Calculated properties

[PET-OMat-S (machine-learned potential)] Ta6AlSiC4 (space group P-6m2) (remark: without LO-TO splitting): highest phonon wavenumber at q = 0 (without LO–TO splitting) = 642 1/cm
[PET-MAD-S 1.6 (machine-learned potential)] HfVNbN3 (space group Imm2) (remark: without LO-TO splitting): highest phonon wavenumber at q = 0 (without LO–TO splitting) = 590 1/cm
[PET-MAD-S 1.6 (machine-learned potential)] Hf3TaC4 (space group P4/mmm) (remark: without LO-TO splitting): highest phonon wavenumber at q = 0 (without LO–TO splitting) = 628 1/cm
[MACE-MPA-0+D3(BJ) (machine-learned potential)] ordered In0.75Ga0.25P (space group P-4m2), (001)-plane biaxial strain: -0.8% (remark: without LO-TO splitting): highest phonon wavenumber at q = 0 (without LO–TO splitting) = 352 1/cm
[DFT (PBEsol)] huanzalaite (magnesium tungstate), under biaxial strain of +1.6% in the (100) plane, other dimensions fixed (remark: without LO-TO splitting): highest phonon wavenumber at q = 0 (without LO–TO splitting) = 883 1/cm; vs experimental value: unstrained MgWO4 (wolframite, P2/c): highest zone-centre phonon = 916.8 cm⁻¹ (single crystal, Raman scattering)
[PBE+D4] CuAgCl2 (space group P-4m2), at a pressure of 2 GPa (remark: without LO-TO splitting): highest phonon wavenumber at q = 0 (without LO–TO splitting) = 254 1/cm
[non-SCC DFTB (tight binding)] alpha-cristobalite silica (space group P4_12_12), -2% uniaxial strain parallel to [001] (remark: without LO-TO splitting): highest phonon wavenumber at q = 0 (without LO–TO splitting) = 1171 1/cm; vs experimental value: unstrained SiO2 (P41212): highest zone-centre phonon = 1196 cm⁻¹ (powder, infrared spectroscopy)
[DFT (PBEsol)] InAlNSb (space group P3m1) (remark: without LO-TO splitting): highest phonon wavenumber at q = 0 (without LO–TO splitting) = 664 1/cm